Simulation summary

[PET-OMat-S (machine-learned potential)] tetragonal Co8SiN [P-42m]: formation energy = 0.30 eV per atom
[LDA] ZrTi4N5 [R-3m], +0.8% biaxial strain in the (0001) plane: strain normal to the (0001) plane = -0.622 %
[PET-MAD-S 1.6 (machine-learned potential)] Ta4Nb4As3P5 [Pm]: shear modulus (Hill average) = 99.17 GPa, Young's modulus (Hill average) = 248.3 GPa
[PBEsol] Sr2PtTeO6 [I4/m], at 4 GPa: volume = 13.5 Å³ per atom
[PBE] NiMnSb [I-4m2] (remark: not the ground state): volume = 17.4 Å³ per atom [experimental value: NiMnSb (F-43m): volume = 17.23 Å³/atom (diffraction)]
[SevenNet-0 (machine-learned potential)] tetragonal Mg4GeSiO8 [I-4]: formation energy = -2.57 eV per atom
[revPBE] VN [P63mc]: formation energy = -0.89 eV per atom [experimental value: VN (Fm-3m): formation enthalpy = -217.2 kJ/mol (298 K)]
[PET-OMAD-S (machine-learned potential)] trigonal CdZn2Mg3S3Se3 [P31m], -1.2% [0001] uniaxial strain: volume = 23.3 Å³ per atom
[AM05] LiPb2O6I [Fm-3m], +3% biaxial strain in the (111) plane: mean electron effective mass = 0.88 electron masses
[PBEsol] rhombohedral SnPb4Se5 [R-3m], +0.5% isotropic strain within the (0001) plane: lattice constant a = 4.314 Å, lattice constant c = 52.33 Å, density = 7.928 g/cm³, mean distance to the nearest neighbour = 3.034 Å, shortest distance from Se to its first shell of neighbours = 2.994 Å, longest distance from Se to its first shell of neighbours = 3.057 Å
[PBE0@PBE] Y2GaAl3N6 [Cm]: calculated smallest direct gap = 4.394 eV
[WC] tetragonal Sc2YLaO6 [P4/mmm] (remark: doubtful: it includes the strain energy of another functional's geometry): formation energy = -3.29 eV per atom